First-principles data

AM05 run on Ge3Si4 (P1) finished: calculated maximum gap around the Fermi energy = 0.469 eV, calculated gap between the highest occupied and lowest unoccupied levels = 0.469 eV
HSE06@PBE run on SnSi2Ge3 (I-4m2), (100) surface, 6.1 Å film, hydrogen-capped finished: calculated energy band gap = 1.68 eV
PBE run on CoNiGe₂ (Pmc2₁, #26) finished: atomic volume = 13.5 Å3/atom
PET-OMat-S (machine-learned potential) run on YCu (Pm3̄m, #221) finished: atomic volume = 20.9 Å3/atom
PBE run on Ti2NbN3 (I4/mmm), (001) surface, 12.9 Å film finished: work function = 3.20 eV
MACE-MPA-0 (machine-learned potential) run on ScNbC2 (R-3m), neutral Sc-on-Nb antisite, 28-atom cell, from the pure elements finished: E_form = 0.77 eV
PBEsol run on HfTaSi (Pnma, #62), neutral hafnium vacancy (V_Hf), 24-atom simulation cell finished: density of states within about 0.4 eV of the Fermi energy = 0.616 states/eV per atom
r2SCAN run on ZrSnS4 (P2/m), sheet, 1 layer finished: EA = 6.27 eV
PBE0@PBE run on Cd₃SeTe₂ (P3m1, #156) finished: calculated maximum gap around the Fermi energy = 1.730 eV, calculated gap between the highest occupied and lowest unoccupied levels = 1.730 eV
PBEsol run on zinc-blende GaSb (F4̄3m, #216), neutral gallium vacancy (V_Ga), Sb-rich limit, 32-atom supercell finished: E_form = 1.84 eV
PET-OMat-S (machine-learned potential) run on ZrSnSe₄ (P2/m, #10), selenium-site iodine (I_Se) (next to 2 Sn and 1 Zr), substitution level 1/16 (remark: doubtful: it includes the strain energy of another functional's geometry) finished: ΔE_sub = -0.48 eV
PW91 run on W₃GeSi₅ (Fmm2, #42) finished: density of states within about 0.4 eV of the Fermi energy = 0.158 states/eV per atom
revPBE run on Bi₂O₂Se (I4/mmm, #139) (remark: doubtful: it includes the strain energy of another functional's geometry) finished: ΔE_f = -0.82 eV/atom [expt.: formation enthalpy -437.7 kJ/mol, or -0.9072 eV/atom (298 K, temperature dependence of measured decomposition pressure)]
SevenNet-l3i5 (machine-learned potential) run on VMoN₂ (P3̄m1, #164), (101̄0) surface, 7.2 Å thick layer finished: surface energy σ = 1.90 J m-2
LDA run on Ga₂S₃ (Imm2, #44), (100) surface, 5.4 Å thick layer finished: EA = 4.34 eV
PBE run on Fe3CoPt5Ni3 (P2/m) finished: density of states within about 0.4 eV of the Fermi energy = 0.845 states/eV per atom, spin polarisation near the Fermi level = -44.70 %, largest local spin magnetic moment μ_spin = 3.173 μB